Calculations on Ba3BiN [P63/mmc] with HSE06 yield a calculated band-gap energy of 1.45 eV.

With DD-r2SCANH with spin-orbit coupling, we obtain for ordered Mg0.5Hg0.5Te [I-42d] a calculated band-gap energy of 1.64 eV.

With DD-RSH-CAM with spin-orbit coupling, we obtain for Zr2O(PO4)2 [Cmce] a calculated band-gap energy of 8.12 eV.

Calculations on Ba8Ca8La8Bi7AsO48 [C2/m] with r2SCANh yield a calculated band-gap energy of 3.70 eV.

With G0W0 with spin-orbit coupling, we obtain for KSbSe2 [P-1] a calculated band-gap energy of 2.41 eV.

With HSE06, we obtain for SrZrTe3 [Pnma] a calculated band-gap energy of 0.00 eV.

With DD-RSH-CAM with spin-orbit coupling, we obtain for calcite-type ZnCO3 a calculated band-gap energy of 8.23 eV.

Calculations on beta-Al2Te3 with HSE06 yield a calculated band-gap energy of 2.45 eV. Measurements on Al2Te3 (phase not stated) find a band gap of 2.4 eV.

With r²SCAN, we obtain for Zr4O [Pm-3m] a calculated band-gap energy of 0.00 eV.

Calculations on LiNbTeO6 [R3] with HSE06 with spin-orbit coupling yield a calculated band-gap energy of 3.94 eV.

Calculations on ZnBeSi2N4 [Pc] with DD-r2SCANH with spin-orbit coupling yield a calculated band-gap energy of 6.88 eV.

Calculations on Ho8Cr7TaO32 [I-42m] with r2SCAN+U (remark: 4f levels left out) yield a calculated band-gap energy of 0.39 eV.

Calculations on Tl2(IO3)3 [P-1] with HSE06 yield a calculated band-gap energy of 2.96 eV.

With HSE06, we obtain for CaMn2F6 [P42/mnm] a calculated band-gap energy of 5.20 eV.

With HSE06, we obtain for Na8TbPaMo8O32 [I-4] (remark: 4f levels left out) a calculated band-gap energy of 4.69 eV.

Calculations on PbSb2O6-type MnSb2O6 with HSE06 yield a calculated band-gap energy of 2.91 eV. As measured, MnSb2O6 (P321) has a band gap of 1.78 eV (nanostructure, photoacoustic spectroscopy).

Calculations on Ag2HgGeTe2Se2 [C2] with HSE06 yield a calculated band-gap energy of 0.58 eV.

With GGA-PBEsol, we obtain for Ti2TaC3 [Pnma] a calculated band-gap energy of 0.00 eV.

Calculations on NaHo9Si6O26 [P3] with HSE06 (remark: 4f levels left out) yield a calculated band-gap energy of 6.21 eV.

Calculations on PrIr2B2 [Fddd] with r²SCAN (remark: 4f levels left out) yield a calculated band-gap energy of 0.00 eV.

Calculations on Bi2MgMnO6 [R3] with HSE06 yield a calculated band-gap energy of 2.91 eV.

With HSE06, we obtain for Y8Sc23CrO48 [P2] a calculated band-gap energy of 4.52 eV.

With DD-r2SCANH with spin-orbit coupling, we obtain for Li2ZnSnS4 [Pc] a calculated band-gap energy of 4.07 eV. Experimentally, it has a band gap of 2.87 eV (powder, diffuse reflectance).

Calculations on Ag2BeGeSe4 [I-4] with DD-r2SCANH with spin-orbit coupling yield a calculated band-gap energy of 1.82 eV.

With r2SCAN+U, we obtain for CoTcAs2O6 [C2/c] a calculated band-gap energy of 1.17 eV.

Calculations on Ru4AlGe3 [P4/mmm] with r²SCAN yield a calculated band-gap energy of 0.00 eV.

Calculations on Tl4PbTe3 [I4/mcm] with r2SCANh yield a calculated band-gap energy of 0.75 eV. As measured, it has a band gap of 0.19 eV (tetragonal, single crystal, ellipsometry / UV-vis diffuse reflectance).

With HSE06, we obtain for NaAlMo2O8 [C2/c] a calculated band-gap energy of 5.32 eV. In the lab, it shows an optical gap of 4.5 eV (monoclinic, ceramic, diffuse reflectance).

With an optimally tuned hybrid with spin-orbit coupling, we obtain for chalcopyrite CuGaSe2 [I-42d] a calculated band-gap energy of 1.44 eV. When it is measured, the band gap is 1.73 eV (chalcopyrite, low temperature).

With HSE06, we obtain for Cs6SeI4 [R-3c] a calculated band-gap energy of 2.77 eV.

With HSE06, we obtain for Cu12RhO4(PO4)3 [P1] a calculated band-gap energy of 0.00 eV.

Calculations on IrV3O9 [C2/c] with HSE06 yield a calculated band-gap energy of 1.66 eV.